DFT-PBEsol predicts that B1 cadmium monoxide (remark: without LO-TO splitting) has an ω_max(Γ) of 259 cm⁻¹. In experiments on CdO (Fm-3m), the highest zone-centre phonon is 262 cm⁻¹ (rocksalt, infrared measurements). DFT-PBEsol predicts that LaNi2Ge2 in I4/mmm, No. 139 has a lowest optical-branch frequency at the BZ center (negative for an imaginary mode) of 25.19 cm⁻¹. DFT-r2SCAN gives NaLi2F3 in Immm, No. 71 (remark: doubtful: it includes the strain energy of another functional's geometry) a mixing energy relative to LiF and NaF in the Fm-3m structure of 49.31 meV atom⁻¹. DFT-PBEsol gives GaInAs2 in P-4m2, No. 115 a density of 5.458 g cm⁻³, a mean NN distance of 2.530 Å, an a of 4.152 Å, a lattice constant c of 11.80 Å and a ⟨d⟩ from the In site to its 4 NNs of 2.613 Å. DFT-PBE gives Ti2VCN2 in I4/mmm a ΔEf of -1.32 eV per atom. SCAN predicts that ZnSiN2 (zinc silicon nitride) in P3m1, No. 156 (at a pressure of 3 GPa) has a computed lowest direct bandgap of 1.218 eV. vdW-DF-cx predicts that Hf2VCN2 in P3m1, No. 156 has a density of states N(E) averaged over approximately EF ± 0.2 eV of 0.383 states/eV per atom. DFT (LDA) predicts that Lu (lutecium) in P6_3/mmc, No. 194 (at a pressure of 0.5 GPa) has a density of states N(E) averaged over approximately EF ± 0.2 eV of 1.577 states/eV per atom and an average vF of 3.399 10⁵ m/s. HSE06@PBE gives wurtzite zinc monosulfide (uniaxial strain ∥ [0001]: +0.8%) a computed lowest direct bandgap of 3.432 eV. In experiments on unstrained ZnS (2H, P63mc), the band gap is 3.91 eV (2 K, gap at Gamma). DFT-PBEsol gives antifluorite Rb2Se in Fm-3m (+1.5% biaxial strain in the (001) plane) an aggregate compressional wave velocity VP of 2.693 km s⁻¹, a transverse acoustic velocity vT in polycrystalline form of 1.466 km s⁻¹ and a ΘD (elastic) of 139.4 K. PBE+D3(BJ) predicts that zinc-blende ZnO (uniaxial strain ∥ [001]: +1%) has a computed lowest direct bandgap of 0.876 eV. When unstrained ZnO (zinc blende, F-43m) is measured, the band gap is 3.27 eV. DFT-PBEsol predicts that alpha-KHF2 in I4/mcm (remark: without LO-TO splitting) has an ω_max(Γ) of 1786 cm⁻¹. Experimentally, KHF2 (I4/mcm) has a highest zone-centre phonon of 1450 cm⁻¹ (infrared absorption between 90 and 293 K). PET-OMat-S (machine-learned potential) gives Hf2ZrCN2 in P3m1, No. 156 a C44 of 164.5 GPa, a Hill-averaged Poisson ratio of 0.230, an aggregate compressional wave velocity VP of 6.238 km s⁻¹, a transverse acoustic velocity vT in polycrystalline form of 3.692 km s⁻¹ and a ΘD (elastic) of 529.5 K. DFT-r2SCAN predicts that B1 caesium fluoride (at a pressure of 2 GPa) has a computed lowest direct bandgap of 6.107 eV. DFT-PBE predicts that tetragonal caesium superoxide in I4/mmm, No. 139 (+3% (110) biaxial strain, out-of-plane dimension fixed) has a computed energy band gap of 0.00 eV. HSE06@PBE gives KH in Fm-3m a computed energy band gap of 4.51 eV. PET-OMat-S (machine-learned potential) predicts that cubic Laves phase CaPd2 has a ΔEf of -0.71 eV per atom. GLLB-SC gives BN in F-43m (+2% biaxial strain in the (001) plane, other dimensions held) an electron effective mass m* of 0.40 m_0. DFT-PBEsol gives rock-salt calcium monoselenide (at a pressure of 6 GPa) a computed energy band gap of 1.59 eV. In the lab, CaSe (NaCl type, Fm-3m) at ambient pressure shows a band gap of 3.85 eV (single crystal, 2 K, indirect, X conduction band to Γ valence band). DFT-PBEsol gives α-Ta2C in P-3m1 (at 6 GPa) a volume of 13.3 Å^3/atom. In experiments on Ta2C (P-3m1) at ambient pressure, the volume is 13.77 Å³/atom (293 K, diffraction). DFT-PBEsol gives WSi in Pm-3m, No. 221 a compression modulus of 248 GPa. LAK predicts that ScAlN2 in P3m1, No. 156 (ε_biax = -3% in the (0001) plane) has a direction-averaged hole mass mh (harmonic mean) of 1.756 m_0, an E_strain of 23.07 meV atom⁻¹ and an average in-plane stress (tensile positive) of -9.235 GPa. DFT-r2SCAN gives CaCN2 (calcium carbodiimide) in R-3m, No. 166 (ε_biax = +1.5% in the (0001) plane) a lowest optical-branch frequency at the BZ center (negative for an imaginary mode) of 245.7 cm⁻¹. PET-OMAD-S (machine-learned potential) predicts that AlB2-type scandium diboride has a C44 of 169.7 GPa, a maximum phonon frequency at Γ (simulation cell) of 766.5 cm⁻¹, a Hill-averaged Poisson ratio of 0.120, an aggregate compressional wave velocity VP of 10.58 km s⁻¹, a transverse acoustic velocity vT in polycrystalline form of 6.950 km s⁻¹ and a ΘD (elastic) of 1058 K. As measured, it has a Debye temperature of 790 K (calorimetric). DFT-PBEsol predicts that LiGa in Fd-3m, No. 227 (remark: doubtful) has a λe-ph of 0.297 and an average distance an electron travels between collisions at 300 K of 23.74 nm. DFT-r2SCAN gives rock-salt ScN in Fm-3m (-2.4% biaxial strain in the (001) plane) a computed energy band gap of 0.20 eV. Experimentally, unstrained ScN (Fm-3m) has a band gap of 0.9 eV. DFT-PBEsol predicts that AlB2-type molybdenum diboride (at a pressure of 20 GPa) has an a of 2.971 Å, a lattice constant c of 3.205 Å, a density of 7.966 g cm⁻³, a mean NN distance of 1.926 Å, a minimum first-shell distance around Mo of 2.348 Å and a maximum first-shell Mo–neighbour separation r_max of 2.348 Å. In the lab, MoB2 (AlB2 (C32) type, P6/mmm) at ambient pressure shows a = 3.05 Å (boron-deficient, near 70 at.% B, X-ray diffraction). In the lab, MoB2 (C32, P6/mmm) at ambient pressure shows a density of 7.9 g/cm³. DFT-PBE gives cubic trilithium antimonide a computed energy band gap of 0.72 eV. In the lab, it shows a band gap of 1.25 eV (β). DFT-PBEsol gives TiSiC2 in P3m1 (+2.25% uniaxial strain along [11-20]) a direction-averaged hole mass mh (harmonic mean) of 0.331 m_0, a G_Hill of 76.92 GPa, a Hill-averaged Young's modulus of 200.3 GPa, an E_strain of 4.080 meV atom⁻¹ and a uniaxial normal stress (compression negative) of 5.018 GPa. DFT-PBEsol gives Nb3Al in Immm (on the lattice of Mo3Al) a density of states N(E) averaged over approximately EF ± 0.2 eV of 0.970 states/eV per atom, an average vF of 3.532 10⁵ m/s, a direction-averaged Drude plasma frequency of 5.487 eV and a direction-averaged ρλ of 7.057 10⁻¹⁶ Ω m². DFT-PBEsol predicts that β-cristobalite silicon(IV) oxide in I-42d, No. 122 (ε_biax = -1.5% in the (001) plane) has a compression modulus of 25 GPa. As measured, unstrained SiO2 (amorphous, fused silica) has a bulk modulus of 36.9 GPa (Corning 7940). GW (G0W0 from PBE) gives RbO3Cl in R3m, No. 160 (remark: doubtful: the step to a band edge, which was taken from another method's bands, may not hold here) a computed lowest direct bandgap of 8.725 eV.